Crystal; Space group; Case; Method; Theoretical E_gap [eV]; measured
copper zinc silicon sulfide; Pmn21; -; DD-r2SCANH with spin-orbit coupling; 3.04; band gap 3.04 eV (orthorhombic, wurtzite-derived)
Sn2Hg3Ag4Se9; P1; -; HSE06+D3; 0.87; -
paraelectric antimony sulfoiodide; -; -; G0W0 with spin-orbit coupling; 2.26; band gap 1.89 eV (paraelectric orthorhombic Pnma, single crystal, 300 K, optical absorption spectroscopy)
BeCd3Te4; P-43m; -; DD-RSH-CAM with spin-orbit coupling; 2.10; -
calcium peroxide; C2/c; -; r2SCAN0; 6.77; -
Zn2HgTe3; Cc; -; evGW0; 1.66; -
Bi4GeTe7; P-3m1; -; HSE06; 0.79; band gap 0.21 eV (powder, temperature dependence of resistivity in the intrinsic region)
hcp cadmium; P63/mmc; -; r2SCAN+rVV10; 0.00; band gap 0 eV (a metal, no gap)
InZnGeAs3; Cm; -; HSE06; 0.31; -
Zn2TeO5; C2/c; -; HSE06; 3.11; -
K3TlTe2O6; P-3; start: r²SCAN; GW (G0W0@r2SCAN); 5.12; -
MgAg2GeS4; I-4; -; HSE06; 2.42; -
Ga2BaSe4; Cccm; -; HSE06; 2.85; -
As2Te2Se; R-3m; -; HSE06; 0.82; As2Te2Se (amorphous): optical gap 0.89 eV (optical absorption edge)
Sn7TeI12; R-3; -; HSE06; 1.74; -
InGa2P3; Cc; -; HSE06; 2.24; -
Gd8Al7SiO24; P-1; -; HSE06; 0.00; -
BaGe7N10; Pc; -; r2SCAN+rVV10; 2.90; -
MgPd8H6; P-1; -; r2SCAN; 0.00; -
RhZnB4C16N16; C2/m; -; HSE06; 3.47; -
Ru15ZnY16O48; P-1; -; HSE06; 0.29; -
Ge2TeSe; R-3m; -; G0W0 with spin-orbit coupling; 0.42; -
Cu2SiTe2Se; Cmc21; -; r2SCAN+rVV10; 0.48; -
Ca2SiO4; Fd-3m; -; r2SCAN; 2.80; -